compound, space group, system, functional, remark, result, expt.
tetragonal Ge1 Hf1 O4, "I4₁md, tetragonal", -, SevenNet-l3i5 (machine-learned potential), without LO-TO splitting, highest optical phonon frequency at Γ 808 cm-1, -
hexagonal close-packed Pt, -, -, PW91, -, atomic volume 15.8 A^3/atom, Pt (Fm-3m): volume = 15.08 Å³/atom (diffraction)
cubic perovskite LaAlO₃, -, -, DFT (PBEsol), -, atomic volume 10.8 A^3/atom, volume = 11.08 Å³/atom (diffraction)
tetragonal CaTiO₃ perovskite, -, "under biaxial strain of +2% in the (001) plane, other dimensions fixed", rigid-ion Morse (force field), -, E_strained − E_unstrained 10.28 meV atom⁻¹; average in-plane stress (σ_xx + σ_yy)/2 (tensile > 0) 6.929 GPa, -
tetragonal Ag1 Cu1 In4, "I422, tetragonal", "[001] axis strained by +3%, remaining dimensions unchanged", r2SCAN+D3(BJ), -, electronic density of states near the Fermi level (within about 0.2 eV) 0.382 states/eV per atom; stress along the uniaxial loading direction (positive for tension) 2.167 GPa, -
cubic In1 Pr1 Pt4, "F4̄3m, cubic", -, DFT (PBEsol), -, cell length a 7.572 Å; density 15.85 g/cm^3; mean nearest-neighbour (NN) spacing 2.824 Å; minimum first-shell distance around Pr 3.140 Å; d_max from Pr to its first coordination shell 3.279 Å, -
tetragonal Ba3 O7 Ru2, "I4/mmm, tetragonal", -, MACE-MPA-0 (machine-learned potential), -, formation energy -2.03 eV per atom, -
B2 NiMn, -, -2% equibiaxial strain in (001), DFT (PBE), -, density 7.574 g/cm^3; mean nearest-neighbour (NN) spacing 2.531 Å; minimum first-shell distance around Mn 2.531 Å; d_max from Mn to its first coordination shell 2.531 Å; ε_zz (z normal to the (001) plane) 4.130 %, -
tetragonal K1 La1 O4 Ru1, "I4mm, tetragonal", +3% equibiaxial strain in (001), r2SCAN meta-GGA, -, Fermi-level density of states 0.709 states/eV per atom; E_strained − E_unstrained 22.11 meV atom⁻¹; average in-plane stress (σ_xx + σ_yy)/2 (tensile > 0) 7.734 GPa, -
trigonal ordered Mg₀.₅Hg₀.₅Se, "P3m1, trigonal", -, vdW-DF2, -, formation energy -0.83 eV per atom, -
trigonal ordered Mg₀.₅Cd₀.₂₅Zn₀.₂₅O, "P3m1, trigonal", "P3m1 ordering, 40% unlike pairs", HSE06@PBE, -, theoretical bandgap 2.40 eV, -
ordered InSe₀.₅S₀.₅, -, free-standing 2D crystal, r2SCAN meta-GGA, doubtful, ionization potential (IP) 6.51 eV, -
monoclinic Ce3 O8 Sn1, "C2/m, monoclinic", -, r2SCAN meta-GGA, doubtful, hole effective mass (harmonic mean over directions) 3.612 m0, -
orthorhombic Mo1 O9 W2, "Cmmm, orthorhombic", uniaxial strain ε = -0.75% along [001], BLYP, doubtful: the gap is so narrow that the bands may be inverted, effective mass of electrons 0.22 m0, -
Mn2Pb2SnO8, C2, -, PBE+U, -, formation energy -1.48 eV per atom, -
rhombohedral BaTiO₃, -, uniaxial strain ε = -3.6% along [11̄00], DFT (PBE), -, stress along the uniaxial loading direction (positive for tension) -7.172 GPa, -